According to PET-OMat-S (machine-learned potential), 3R-lithium titanium disulfide has a formation energy of -1.42 eV per atom.
According to PET-OMat-S (machine-learned potential), La2PdSi6 (space group Amm2) has a volume of 20.5 Å³ per atom.
According to PW91, BaSrHf2O6 (space group Amm2) (remark: doubtful: it includes the strain energy of another functional's geometry) has a formation energy of -3.51 eV per atom.
According to LDA, perovskite-type rubidium niobate (space group Amm2) (+1.2% axial strain in the [001] direction) has a calculated band gap of 2.23 eV.
According to PBEsol, a two-dimensional crystal of WSSe (remark: doubtful) has an ionization energy of 5.71 eV.
At the rev-vdW-DF2 level, Mn2AsP2 (space group P63/mmc) (fixed Mn2SbP2 cell) shows a density of states within about 0.2 eV of the Fermi level of 0.666 states/eV per atom, a spin polarisation near the Fermi level of -18.75 % and a largest spin moment on one atom of 2.186 μB.
At the PBEsol level, L12-ordered Au3Cu (biaxially strained by +0.5% in the (001) plane) shows a mean Fermi velocity of 8.852 10⁵ m/s.
At the PBEsol level, TaCo3 (space group R-3m) (biaxially strained by +2.4% in the (0001) plane) shows a calculated band gap of 0.00 eV.
At the HSEsol level, a two-dimensional crystal of HfTe2 (hafnium ditelluride) shows an ionization energy of 4.84 eV.
At the LAK level, Pb2MoO5 (dilead molybdate) (space group C2/m) shows an electron effective mass of 1.04 electron masses.
At the PBEsol level, ZrC (zirconium carbide) (space group Fm-3m) (fixed TaC cell) shows a Drude plasma energy (mean over directions) of 3.597 eV, a resistivity times mean free path, ρλ (mean over directions) of 25.76 10⁻¹⁶ Ω m², a Poisson's ratio (Hill average) of 0.265, a longitudinal speed of sound in a polycrystal of 9.595 km/s, a transverse speed of sound in a polycrystal of 5.423 km/s and an elastic Debye temperature of 808.2 K. In experiments on unstrained ZrC (NaCl type, Fm-3m), the Debye temperature is 690 K (from elastic constants). In experiments on unstrained ZrC (cubic, Fm-3m), the Poisson's ratio is 0.19.
According to HSE06@PBE, ordered MoS0.25Se1.75 (space group Pm) (-2.4% axial strain in the [100] direction) has a calculated band gap of 1.19 eV.
At the r²SCAN level, CuO (space group P42/mmc) shows a density of states within about 0.2 eV of the Fermi level of 0.554 states/eV per atom and a mean Fermi velocity of 2.955 10⁵ m/s.
According to PBEsol, ordered Zr0.25Ti0.75O2 (space group C222) (biaxially strained by +2.4% in the (100) plane, cell otherwise fixed) has a calculated smallest direct gap of 2.219 eV.
At the PET-OMat-S (machine-learned potential) level, TiBiFe2O6 (space group R3) shows a volume of 12.2 Å³ per atom.
According to PBEsol, ScGe (scandium monogermanide) (space group Cmcm) has a formation energy of -0.91 eV per atom.
At the r²SCAN level, Cu2CdZnO4 (space group P4/mmm) shows a lowest optical phonon at the zone centre (negative if imaginary) of 90.38 cm⁻¹.
According to r²SCAN, WZrS4 (space group P-3m1) has a density of states within about 0.4 eV of the Fermi level of 0.123 states/eV per atom.
At the PBE level, MgZnO2 (space group P3m1) (P3m1 order with 50% unlike pairs) shows a volume of 12.3 Å³ per atom.
According to PET-MAD-S 1.6 (machine-learned potential), PdNiSi2 (space group Pmn21) (-3% biaxial strain in the (100) plane) has a volume of 13.2 Å³ per atom.
At the PBE level, Pb2TiSnO6 (space group P4/mmm) (at a pressure of 15 GPa) shows a change in volume of -7.612 %.
According to PBEsol, HfMoNi (space group Imma) (-0.5% biaxial strain in the (001) plane) has a density of states within about 0.2 eV of the Fermi level of 1.064 states/eV per atom, an energy relative to the unstrained cell of 0.610 meV/atom and a mean in-plane stress, positive in tension of -1.443 GPa.
At the revTPSS level, InB3N2P2 (space group P3m1) shows a density of states within about 0.2 eV of the Fermi level of 0.219 states/eV per atom.
According to PBE, Re2S2SeTe (space group P3m1) (remark: doubtful: it includes the strain energy of another functional's geometry) has a formation energy of -0.07 eV per atom.
According to TPSS, Cd2TeS (space group P4/mmm) has a volume of 24.6 Å³ per atom.
According to PET-OMat-S (machine-learned potential), wurtzite gallium nitride (remark: without LO-TO splitting) has a highest zone-center phonon of 668 cm⁻¹. Experiment gives GaN (P63mc) a highest zone-centre phonon of 692 cm⁻¹ (300 K, inelastic x-ray scattering).
At the optB88-vdW level, ordered PtS0.75Se1.25 (space group P3m1) (P3m1 ordering, 25% unlike pairs) shows a density of states within about 0.4 eV of the Fermi level of 0.195 states/eV per atom.
At the PBE level, Zn2GaAl3O8 (space group Cm) (biaxially strained by +1.5% in the (001) plane) shows a volume of 10.5 Å³ per atom.
At the PBE level, VW2Si6 (space group Fmmm) shows a formation energy of -0.37 eV per atom.
According to PBE, Ti3RuNi2As3 (space group Amm2) has a magnetic moment of 0.00 μB per atom.
At the SevenNet-l3i5 (machine-learned potential) level, InGaS3 (space group R32) (+1.6% biaxial strain in the (0001) plane) shows a volume of 21.3 Å³ per atom.
At the rev-vdW-DF2 level, ordered GeS0.25Se0.75 (space group Pmc21) (-3% axial strain in the [100] direction) shows an electron effective mass of 0.25 electron masses.